tetragonal Hg2SnGeAs4 in I-42m, tetragonal was studied in DFT (LDA) (remark: without LO-TO splitting), where its highest-frequency Γ mode without LO–TO splitting equals 253 cm^-1.
Pb6S3SeTe2 in C2/m was studied in DFT-PBEsol (remark: without LO-TO splitting), where its highest-frequency Γ mode without LO–TO splitting equals 187 cm^-1.
Within rVV10, HfSSe in P3m1 (at 4 GPa) (remark: without LO-TO splitting) is found to have a highest-frequency Γ mode without LO–TO splitting of 326 cm^-1.
monoclinic Sc4TiVNi6 in C2/m, monoclinic (10 GPa) was studied in PET-OMAD-S (machine-learned potential) (remark: without LO-TO splitting), where its highest-frequency Γ mode without LO–TO splitting equals 313 cm^-1.
tetragonal Mg2PbSiSb4 in I-4, tetragonal was studied in DFT-PBEsol (remark: without LO-TO splitting), where its highest-frequency Γ mode without LO–TO splitting equals 326 cm^-1.
monoclinic CsRbYInO4 in P2/m, monoclinic was studied in r²SCAN+D3(BJ) (remark: without LO-TO splitting), where its highest-frequency Γ mode without LO–TO splitting equals 492 cm^-1.
Within DFT-PBEsol, rhombohedral Ba3Sc4O9 in R3, rhombohedral (keeping the Ba3Lu4O9 lattice) (remark: without LO-TO splitting) is found to have a highest-frequency Γ mode without LO–TO splitting of 608 cm^-1.
rhombohedral BaBiO3 was studied in DFT-PBEsol (remark: without LO-TO splitting), where its highest-frequency Γ mode without LO–TO splitting equals 480 cm^-1. Measurements on BaBiO3 (monoclinic distorted perovskite, C2/m) find a highest zone-centre phonon of 570 cm⁻¹ (Raman scattering).
rhombohedral NaLi2MoF6 in R-3, rhombohedral was studied in DFT (r2SCAN) (remark: without LO-TO splitting), where its highest-frequency Γ mode without LO–TO splitting equals 533 cm^-1.
Within DFT-PBEsol, cubic AuIn2 in Fm-3m, cubic (under biaxial strain of -0.5% in the (110) plane) (remark: without LO-TO splitting) is found to have a highest-frequency Γ mode without LO–TO splitting of 122 cm^-1.
Within DFT-PBEsol, Mg2ZnAs2 in P3m1 (-0.75% biaxial strain in the (0001) plane) (remark: without LO-TO splitting) is found to have a highest-frequency Γ mode without LO–TO splitting of 306 cm^-1.
CuGeP2 in I-42d (-1% biaxial strain in the (001) plane) was studied in DFT-PBEsol (remark: without LO-TO splitting), where its highest-frequency Γ mode without LO–TO splitting equals 360 cm^-1.
Within PET-OMAD-S (machine-learned potential), monoclinic Ca2WO5 in C2, monoclinic (remark: without LO-TO splitting) is found to have a highest-frequency Γ mode without LO–TO splitting of 806 cm^-1.
orthorhombic Sr2PtO4 in Cmmm, orthorhombic was studied in SG4 (remark: without LO-TO splitting), where its highest-frequency Γ mode without LO–TO splitting equals 525 cm^-1.
monoclinic GaAl6N3As4 in C2/m, monoclinic was studied in PET-OMat-S (machine-learned potential) (remark: without LO-TO splitting), where its highest-frequency Γ mode without LO–TO splitting equals 802 cm^-1.
orthorhombic WAl2 in Cmcm, orthorhombic (6 GPa) was studied in DFT-PBEsol (remark: without LO-TO splitting), where its highest-frequency Γ mode without LO–TO splitting equals 441 cm^-1.